Calculations on Pt₂CuAl [Pmmm, #47] with DFT-PBEsol yield a density of states within about 0.2 eV of the Fermi level of 0.240 states/eV per atom, a mean Fermi velocity of 8.428 10⁵ m/s, a shear modulus (Hill average) of 84.01 GPa, a Young's modulus (Hill average) of 223.7 GPa, a Poisson's ratio (Hill average) of 0.331 and a longitudinal speed of sound in a polycrystal of 4.764 km/s.
With DFT (r2SCAN), we obtain for NbTiSi₂ [Amm2, #38] a volume of 15.0 Å³/atom.
Calculations on MgZn3O4 [P-4m2] with GW (G0W0@HSE06) yield a calculated smallest direct gap of 3.748 eV. When MgZn3O4 (alloy, P63mc) is measured, the band gap is 3.83 eV (film, optical absorption).
With DFT (r2SCAN), we obtain for Mg₂RuGa₃ [R3̄m, #166] (-3% biaxial strain in the (0001) plane, other dimensions held) a density of states within about 0.2 eV of the Fermi level of 0.337 states/eV per atom, an energy relative to the unstrained cell of 22.34 meV/atom and a mean in-plane stress, positive in tension of -7.881 GPa.
With DFT-PBEsol, we obtain for ZnSbO₂I [P2₁/m, #11] a lowest optical phonon at the zone centre (negative if imaginary) of 44.50 cm⁻¹.
Calculations on MgAgInSi [Cm, #8] with hybrid DFT (HSE06) (remark: doubtful: it includes the strain energy of another functional's geometry) yield a formation energy of 0.09 eV/atom.
With DFT-PBEsol, we obtain for BaAuAgGe₂ [F222, #22] a volume of 22.1 Å³/atom.
With r2SCAN+rVV10, we obtain for Ca₃FeCu₂O₆ [C2/m, #12] a net magnetic moment of 0.29 μB/atom.